C (carbon) (Fd-3m, cubic), -1.5% biaxial strain parallel to (111) by r²SCAN → computed band gap 4.28 eV [measured: unstrained C (diamond, Fd-3m): band gap 5.6 eV (0 K)]
ordered Ba0.5Sr0.5ZrO3 (P4/mmm, tetragonal) by MACE-MPA-0+D3(BJ) (machine-learned potential) → volume 14.9 Å³/atom
LaAlO3 (Imma), -3% biaxial strain in the (001) plane, other dimensions held by PBEsol → electron effective mass 0.58 m_e
HfTa2Nb2N5 (I4/mmm, tetragonal), ordered I4mm structure with 0% unlike-atom pairs by PET-OMat-S (machine-learned potential) → volume 11.1 Å³/atom
ordered PbMgS1.75Se0.25 (Cm, monoclinic), -0.5% biaxial strain parallel to (100) by PBEsol → longest distance from Mg to its first shell of neighbours 2.643 Å, strain normal to the (100) plane 0.508 %
ScTaO4 (I-4m2), on the lattice of YTaO4 by HSE06 → computed band gap 3.98 eV
GaAl5P3As3 (P3m1, trigonal), (0001) in-plane biaxial strain of +2%, no out-of-plane cell relaxation by r²SCAN → computed smallest direct gap 1.724 eV
TlGaSeTe (R3m, rhombohedral) by MACE-MPA-0+D3(BJ) (machine-learned potential) → lowest optical phonon at the zone centre (negative if imaginary) 36.71 cm⁻¹
AlB7As8 (Imm2, orthorhombic) by PBE+D3(BJ) (remark: doubtful) → density of states within about 0.4 eV of the Fermi level 0.061 states/eV per atom
Ta2W3CN4 (P-6m2, hexagonal), +2% biaxial strain parallel to (11-20) by r²SCAN → strain normal to the (11-20) plane -1.102 %
Ti3TaNi2Al6 (P2/m, monoclinic) by PET-OMat-S (machine-learned potential) → volume 15.0 Å³/atom
FeNbAs2Cl2 (P-6m2, hexagonal), AFM, alternating (10-10) planes by r²SCAN → magnetic moment 0.00 μB/atom
NaAgCl2 (R-3m, rhombohedral) by PBEsol → volume 21.0 Å³/atom
hexagonal cadmium sulfide, uniaxial strain ε = -1.2% along [0001] by PBE+D3 → volume 25.1 Å³/atom [measured: unstrained CdS (P63mc): volume 25.12 Å³/atom (diffraction)]
In2AlAs3 (P3m1, trigonal), constrained to the In2AlP3 lattice by PBEsol → mean distance to the nearest neighbour 2.455 Å, mean distance from the As site to its 4 nearest neighbours 2.488 Å
ordered Mg0.5Hg0.5S (R3m, rhombohedral) by PBE → elastic Debye temperature 217.4 K